Calculated properties

Sn4O5 (C2/m) by HSE06 -> average DOS within approximately ±0.2 eV of the Fermi level 0.102 states/eV per atom
In4AlP3SbAs (P1) by GGA-PBEsol -> average volume per atom 26 Å3/atom
NiPdSn2O8 (Imm2) by TPSS (remark: doubtful: the average over energy may be far from the value at the Fermi level itself, and can even change the other way) -> average DOS within approximately ±0.4 eV of the Fermi level 0.315 states/eV per atom
TlMnF3 (Pm-3m) by PBEsol+SOC -> magnetic moment 0.0 μB/atom
RbFeF6 (R-3) by vdW-DF-cx (remark: doubtful: it includes the strain energy of another functional's geometry) -> E_form -2.4 eV/atom
Ag7Ni (C2/m) by HSE06 -> average volume per atom 17 Å3/atom
Rb2I3BrF2 (I4mm) by r²SCAN -> C44 -1.97 GPa
Al4NP2As (P3m1) by r²SCAN -> average volume per atom 18 Å3/atom
cubic CsFeO2 by r²SCAN (remark: not the ground state) -> max. atomic spin moment ms 3.877 μB; vs measured: CsFeO2 (Pbca): ordered moment = 3.9 μB (for Fe, neutron powder diffraction)
TiMoN2 (Pmm2) by GGA-PBEsol -> E_form -1.3 eV/atom
Ca2ZnSb2 (C2/m), +1% biaxial strain parallel to (010) by N12 -> average DOS within approximately ±0.2 eV of the Fermi level 0.206 states/eV per atom
K2OsBr6 (Fm-3m), under uniaxial strain of -2% in the [111] direction by GGA-PBEsol -> magnetic moment 0.2 μB/atom
Mo2Al3 (I4/mmm), +2.4% biaxial strain parallel to (001) by OFR2 -> average volume per atom 16 Å3/atom
AgAu2InBi2 (P-4m2), on the lattice of AgAu2InSb2 by r²SCAN -> average DOS within approximately ±0.2 eV of the Fermi level 0.336 states/eV per atom
Rh2CoBi (I4/mmm) by HSE06 (remark: doubtful: it relaxed to a cell whose proportions differ from the given one's by over 8%) -> calculated bandgap 0.0 eV
MnRh (Pm-3m) by PBEsol+DMFT -> highest long-lived on-site d-electron moment in the paramagnetic (PM) phase 3.728 μB, maximum short-time (τ = 0) d-shell moment 3.868 μB
Cu2Ge (P-62m) by WC -> average DOS within approximately ±0.2 eV of the Fermi level 0.288 states/eV per atom
CaY2Au2AgIn3 (Cm) by GGA-PBEsol -> average volume per atom 22 Å3/atom
Ba2Au3Sn4As (P-4m2) by rMS-RPBEl -> average DOS within approximately ±0.2 eV of the Fermi level 0.409 states/eV per atom
Y3Sc3RhPbSi (P-6), -3.6% (0001) biaxial strain, out-of-plane dimension fixed by MS2 (remark: doubtful: the average over energy may be far from the value at the Fermi level itself, and can even change the other way) -> average DOS within approximately ±0.2 eV of the Fermi level 0.983 states/eV per atom
NiAs-type ScTe (P63/mmc) by GGA-PBEsol (remark: doubtful) -> average electron speed at the Fermi level 3.114 10⁵ m/s
Ge7S3SeTe3 (R3m) by r²SCAN -> E_form -0.1 eV/atom
La4PtSe3 (Cmmm) by PET-OMAD-S (machine-learned potential) (remark: without LO-TO splitting) -> highest optical phonon frequency at Γ 168 cm^-1
PtCu5Al4 (P3m1) by GGA-PBEsol -> average volume per atom 13 Å3/atom